Simulation summary

Formula & Space group & System & Functional & Remark & Result & observed \\
\hline
ordered Ga$_{0.5}$Al$_{1.5}$O$_3$ & R3 & - & HSE06@PBE & - & calculated smallest direct gap 7.025 eV & Ga0.5Al1.5O3 (alloy, R-3c): band gap = 7.88 eV (film, XPS energy-loss onset) \\
ordered Si$_{0.5}$Ge$_{0.5}$ & P-3m1 & +1.6% (11-20) biaxial strain & DFT-PBE & - & strain normal to the (11-20) plane -0.629 % & - \\
Co3Zn2O8 & P63mc & -1% biaxial strain in the (0001) plane & SevenNet-0+D3(BJ) (machine-learned potential) & - & volume 9.8 Å³/atom & - \\
C2 Si1 Zr1 & R3m & - & PBE0 & - & calculated smallest direct gap 2.398 eV & - \\
ordered Ta$_{0.5}$Nb$_{0.5}$C & P4/mmm & - & DFT-r2SCAN & - & volume 11.2 Å³/atom & - \\
FeLa2BiO6 & R-3 & - & r2SCAN+rVV10 & - & volume 14.3 Å³/atom & - \\
ZrTaTi2Si4 & Cmmm & - & DFT-PBEsol & - & longest distance from Ta to its first shell of neighbours 2.891 Å & - \\
As1 B2 In2 P3 & Pm & - & PET-OMat-S (machine-learned potential) & - & shear modulus (Hill average) 26.90 GPa; Young's modulus (Hill average) 70.69 GPa; Poisson's ratio (Hill average) 0.314; Vickers hardness (empirical estimate) 4.063 GPa; longitudinal speed of sound in a polycrystal 4.603 km/s; transverse speed of sound in a polycrystal 2.398 km/s & - \\
In1 O3 Sc1 & P6$_3$/mmc & - & DFT-PBE & - & lowest optical phonon at the zone centre (negative if imaginary) 68.80 cm⁻¹; mean electronic relative permittivity 4.676; long-wavelength refractive index (mean over directions) 2.163 & - \\
C1 N1 Nb2 & Pmm2 & +2% (100) biaxial strain & DFT-PBE & - & longest distance from N to its first shell of neighbours 2.293 Å; strain normal to the (100) plane -0.586 % & - \\
Na1 Sb1 & P4/mmm & - & LDA+SOC & - & mean Fermi velocity 10.78 10⁵ m/s & - \\
La2MgPb & P63/mmc & - & DFT-PBEsol & - & density 7.012 g/cm³; mean distance to the nearest neighbour 3.011 Å; lattice constant a 5.303 Å; lattice constant c 9.906 Å; mean distance from the La site to its 11 nearest neighbours 3.436 Å & - \\
Hg1 Mg2 Se1 Te2 & I-4m2 & +2.4% (001) biaxial strain & DFT-PBEsol & without LO-TO splitting & highest zone-center phonon frequency 255 cm-1 & - \\
As2 La1 Pd2 & P4/mmm & - & PET-OMat-S (machine-learned potential) & without LO-TO splitting & highest zone-center phonon frequency 201 cm-1 & - \\
AuAgSn3 & C2 & - & WC & - & density of states within about 0.2 eV of the Fermi level 0.378 states/eV per atom & - \\
ordered Sn$_{0.5}$Ge$_{0.5}$Se & Pmn2$_1$ & - & rev-vdW-DF2 & - & volume 25.3 Å³/atom & - \\